Simulation summary

We ran DFT-PBEsol on ordered Al$_{0.25}$Ga$_{0.75}$P [P$\bar{4}$3m, #215] and found that its mean atomic volume is 20.2 A^3/atom.
When NaI [Fm$\bar{3}$m, #225] is calculated with DFT (LDA), the mean atomic volume is 30.8 A^3/atom. Experimentally, NaI (Fm-3m) has a volume of 33.90 Å³/atom (diffraction).
When tetragonal ZnF$_{2}$ (pressure: 8 GPa) is calculated with DFT-PBEsol, the mean atomic volume is 10.9 A^3/atom. Experiment gives ZnF2 (P42/mnm) at ambient pressure a volume of 11.55 Å³/atom (diffraction).
We ran EAM (force field) on α-Ti [P6$_{3}$/mmc, #194] and found that its mean atomic volume is 17.9 A^3/atom. Experiment gives Ti (P63/mmc) a volume of 17.64 Å³/atom (diffraction).
When ordered Hg$_{0.5}$Zn$_{0.5}$S [R3m, #160] is calculated with PET-OMAD-S (machine-learned potential), the mean atomic volume is 22.1 A^3/atom.
We ran DFT-PBE on BV$_{2}$ [P$\bar{3}$m1, #164] and found that its mean atomic volume is 11.5 A^3/atom.
We ran RPBE on anti-CdI2-type Ta$_{2}$C and found that its mean atomic volume is 14.2 A^3/atom. In experiments on it, the volume is 13.77 Å³/atom (293 K, diffraction).
When Ga2AsN [P-4m2] is calculated with revPBE+D3(BJ), the mean atomic volume is 16.5 A^3/atom.
We ran DFT-PBEsol on Ti3ZrN4 [P-6m2] and found that its mean atomic volume is 9.9 A^3/atom.
We ran DFT (LDA) on hcp Tc [P63/mmc] and found that its mean atomic volume is 13.7 A^3/atom. Experimentally, it has a volume of 14.30 Å³/atom (diffraction).
When GaSb is calculated with DFT (LDA), the mean atomic volume is 28.1 A^3/atom.
We ran DFT-PBE on VNbCB [P3m1] and found that its mean atomic volume is 10.6 A^3/atom.